Computed values

When antifluorite sodium selenide (110) (9.7 Å film) is calculated with PET-OMAD-S (machine-learned potential), the surface formation energy is 0.37 J m⁻².

We ran DFT-PBEsol on rhombohedral NiHg2CdPb2 (11-20) (R-3m) (7.0 Å film) and found that its density of states within about 0.2 eV of the Fermi energy is 0.484 states/eV per atom.

When monoclinic InScO3 (C2/m) is calculated with DFT-PBEsol, the minimum atomic pair distance r_min is 1.985 Å.

When germanium-III is calculated with PET-OMat-S (machine-learned potential), the cell volume per atom is 21.7 A^3/atom. In experiments on it, the volume is 20.45 Å³/atom (diffraction).

When InAl2P2As (P3m1) is calculated with DFT-PBEsol, the elastic modulus C13 is 41.39 GPa, the elastic modulus C33 is 143.9 GPa and the elastic modulus C44 is 33.94 GPa.

When Tl_Cd in a sheet of CdI2 (cadmium iodide) (1 in 12) is calculated with rSCAN, the total magnetic moment per cell is 1 μ_B and the maximum atom-resolved spin moment is 0.222 μ_B.

When the (100) surface of GaAl4P5 (I-4) (8.6 Å film) is calculated with HSE06@PBE, the calculated bandgap energy is 1.29 eV.

When Pb_Bi in rhombohedral bismuth (R-3m) (3.12% Pb) is calculated with DFT-PBE (remark: doubtful), the density of states within about 0.4 eV of the Fermi energy is 0.258 states/eV per atom.

When the (11-20) surface of GeSiCSn (P3m1) (5.6 Å film) is calculated with DFT-PBEsol, the surface formation energy is 1.08 J m⁻².

When neutral H_i in tetragonal Hf2Au (I4/mmm) (under -0.75% of biaxial strain in the (001) plane, 27-atom cell) is calculated with DFT (r2SCAN), the density of states within about 0.4 eV of the Fermi energy is 0.436 states/eV per atom.

When alpha-molybdenum disilicide (110) (11.4 Å film) is calculated with DFT-PBE, the work function is 4.16 eV. When MoSi2 (I4/mmm) is measured, the work function is 4.73 eV.

When an ultrathin sheet of monoclinic MoSSe (Cm) (1 layer) is calculated with rev-vdW-DF2, the ionization energy is 5.79 eV.

We ran SevenNet-l3i5 (machine-learned potential) on Ti substituting for Al (next to 4 P) in Al3P2As (P3m1) (1 in 12) and found that its substitution energy is -0.01 eV.

When hexagonal AuScO2 (10-10) (P63/mmc) (8.4 Å film) is calculated with DFT-PBEsol (remark: doubtful), the calculated min. direct gap is 2.038 eV.

When neutral P_i in monoclinic Ga4AsPSb2 (Pm) (32-atom cell, from the pure elements) is calculated with DFT (r2SCAN), the formation energy is 2.15 eV.

When the (001) surface plane of cubic MgO (magnesium oxide) (Fm-3m) (8.3 Å film) is calculated with DFT (LDA), the electron affinity is 1.79 eV. Experiment gives MgO (Fm-3m) an electron affinity of 1 eV.